When RbLiCl2 (space group Cmcm) is calculated with r2SCAN+rVV10, the frequency of the lowest-lying optical mode is 31 cm^-1, the lowest polar phonon frequency is 31 cm^-1 and the width of the range with a negative dielectric constant within the 30–330 cm⁻¹ window is 2 cm^-1. When AlHf2N3 (space group R3m) is calculated with r2SCAN+rVV10, the magnetic moment per atom is 0.00 Bohr magnetons per atom. Measurements on PbTiO3 (P4mm) find a volume of 12.67 Å³/atom (158 K, diffraction). When PbTiO3 (space group Imma) (no spin) is calculated with DFT-r2SCAN, the average volume per atom is 12.2 Å3/atom. When Be(N3)Br (space group P2/c) is calculated with r2SCAN+rVV10 (remark: without LO-TO splitting), the highest Γ-point phonon frequency is 2419 cm^-1. When MgPtAl (space group F-43m) is calculated with DFT-r2SCAN, the solar absorptance of a flat surface is 23 %, the −Re(ε)/Im(ε) at a wavelength of 633 nm is 2.03, the optical reflectivity at a wavelength of 633 nm is 83 %, the visible light transmittance of a film 10 nm thick is 37 %, the reflectance contrast between polarisations at 633 nm is 0 points and the ω_p,mid/ω_p,max (principal values) is 1. When AgAuBr2Cl2 (space group C2/c) is calculated with DFT-r2SCAN, the electron effective mass is 1.09 m0. When LuScMg3Cd3 (space group Pmm2) is calculated with DFT-r2SCAN, the magnetic moment per atom is 0.00 Bohr magnetons per atom. When MgIr2Al (space group P4/mmm) is calculated with DFT-r2SCAN, the D_calc is 12.91 g/cm^3, the crystal binding energy relative to isolated atoms is 5.66 eV atom⁻¹ and the density of states at the Fermi level is 0.23 per eV per atom.